DFT results

Zn₄Se₃S (P4̄3m)
functional: DFT (LDA)
static εr: 9.8

GeSi₂ (C2/c)
functional: DFT-PBE
calculated energy gap: 0.41 eV

Pb, (001) film, about 7 Å thick, with Ge for the outermost Pb
functional: DFT-PBEsol
mean nearest-neighbour distance: 2.959 Å
thickness between the outermost atoms: 3.268 Å
substituent–host nearest-neighbor distance in the film: 2.959 Å

PbNiI4 (C2/m), sheet, 1 layer
functional: DFT (LDA)
CBM depth below vacuum: 5.25 eV

wurtzite magnesium oxide, neutral lithium interstitial, 48-atom cell, O-rich
functional: MACE-MPA-0+D3(BJ) (machine-learned potential)
formation energy: -0.04 eV

cadmium zinc sulfide CdZnS₂ (P3m1), (112̄0) surface plane, 5.9 Å film
functional: DFT-PBEsol
mean nearest-neighbour distance: 2.324 Å
film thickness t from the outermost nuclear positions: 4.389 Å
minimum nearest-neighbour distance: 2.241 Å

GeSiN2O (P21)
functional: r2SCAN+D3(BJ)-ATM
calculated lowest direct band-gap energy E_dir: 4.558 eV

hexagonal niobium diboride
functional: DFT-PBE
unit-cell parameter a: 3.106 Å
c: 3.334 Å
density: 6.828 g/cm^3
mean nearest-neighbour distance: 2.012 Å
mean nearest-neighbour (NN) distance of niobium for a coordination number of 12: 2.448 Å
measured: a = 3.089, c = 3.3 Å (ε, AlB2 type), density 6.98 g/cm³ (hexagonal)

silver niobium oxide Ag₃NbO₄ (C2/c)
functional: DFT-PBEsol
formation energy per atom: -1.16 eV atom⁻¹

TaWMo (Amm2)
functional: WC
density of states N(E) averaged over approximately EF ± 0.2 eV: 0.468 states/eV per atom

silver indium antimonide Ag₃In₄Sb (Pm)
functional: DFT-PBEsol
formation energy per atom: 0.02 eV atom⁻¹

InAlPSb (R3m), (112̄0) surface plane, 8.4 Å film
functional: DFT (r2SCAN)
ionization energy: 5.14 eV

Ge₂SiN₄ (Cc), neutral missing silicon atom, 28-atom cell
functional: mBJ
total spin moment ms of the cell: 4 μ_B
maximum local spin moment: 0.592 μ_B

titanium tantalum niobium oxide Ti₂TaNbO₈ (Immm)
functional: MACE-MPA-0 (machine-learned potential)
volume: 11.5 Å3/atom

sodium zinc sulfide Na₂Zn₂S₃ (P2₁/c), lead substituting for sodium, 1 in 8
functional: DFT-PBEsol
calculated maximum gap around the Fermi energy: 1.879 eV
calculated electronic gap between occupied and empty levels: 0.258 eV
measured: undoped Na2Zn2S3 (C2/c): band gap 3.6 eV (powder, diffuse reflectance)

HfTiO4 (P2/c)
functional: DFT-PBE
volume: 13.0 Å3/atom

Si5GeN8 (R-3m)
functional: TPSS
calculated energy gap: 2.46 eV

Ti₂Ga intermetallic, (101̄0) thin film, about 8 Å thick
functional: DFT-PBEsol
density of states N(E) averaged over approximately EF ± 0.2 eV: 1.607 states/eV per atom

Sr5CaNb2O8 (I4/mmm)
functional: DFT-PBE
density of states N(E) averaged over approximately EF ± 0.4 eV: 0.462 states/eV per atom

Al₄AsP₃ (P4̄3m), neutral arsenic antisite on the aluminum site, 32-atom cell
functional: SCAN
calculated maximum gap around the Fermi energy: 0.748 eV
calculated electronic gap between occupied and empty levels: 0.342 eV

MgZnSSe (P3m1), (112̄0) surface plane, 4.1 Å film
functional: PET-OMat-S (machine-learned potential)
specific surface energy: 0.34 J m⁻²

W₂SSe₃ (Pmc2₁), 2D sheet, 1 layer
functional: HSE06@PBE
remark: doubtful
ionization energy: 5.57 eV

TaBGe₂ (P3m1), gallium substituting for germanium (7-fold site), 1 in 18
functional: DFT-PBEsol
ΔE_sub: 0.27 eV

Na₄MnN₂S (P4/mmm), neutral sulfur antisite on the nitrogen site, 32-atom cell, from the pure elements
functional: PET-OMat-S (machine-learned potential)
formation energy: -1.08 eV

mercury zinc sulfide HgZn₂S₃ (P6₃mc), aluminum substituting for mercury, 1 in 6
functional: DFT-PBE
ΔE_sub: -1.55 eV

yttrium hafnate (Y₂Hf₂O₇) (C2/m), neutral missing oxygen atom (2-fold site), 33-atom cell
functional: DFT-PBEsol
average nearest-neighbor outward relaxation at the defect site: -0.169 Å
largest atomic shift in the host crystal: 0.169 Å

cesium cadmium arsenide CsCd₄As₃ (R3̄m), (112̄0) surface plane, 11.2 Å film
functional: DFT (r2SCAN)
calculated lowest direct band-gap energy E_dir: 0.225 eV

thortveitite-type cadmium pyrovanadate, (110) surface plane, 5.5 Å film
functional: DFT (r2SCAN)
ionization energy: 7.58 eV

Ge4Se3Te, Ga substituting for Ge (next to 2 Se and 1 Te) in a sheet, 1 in 16
functional: DFT-PBEsol
remark: doubtful
E_vac − EF: 4.43 eV

titanium monosilicide (TiSi) (Cmmm), (100) surface plane, 7.3 Å film
functional: DFT (LDA)
E_vac − EF: 4.15 eV

MoNiSi (F-43m), (110) surface, 9.9 Å film
functional: DFT-PBE
E_vac − EF: 4.76 eV

NbMo3Se8 (Imm2), Bi substituting for Mo (site 2 of 2), 1 in 6
functional: optB88-vdW
remark: doubtful: the average over energy may be far from the value at the Fermi level itself, and can even change the other way
density of states N(E) averaged over approximately EF ± 0.4 eV: 0.322 states/eV per atom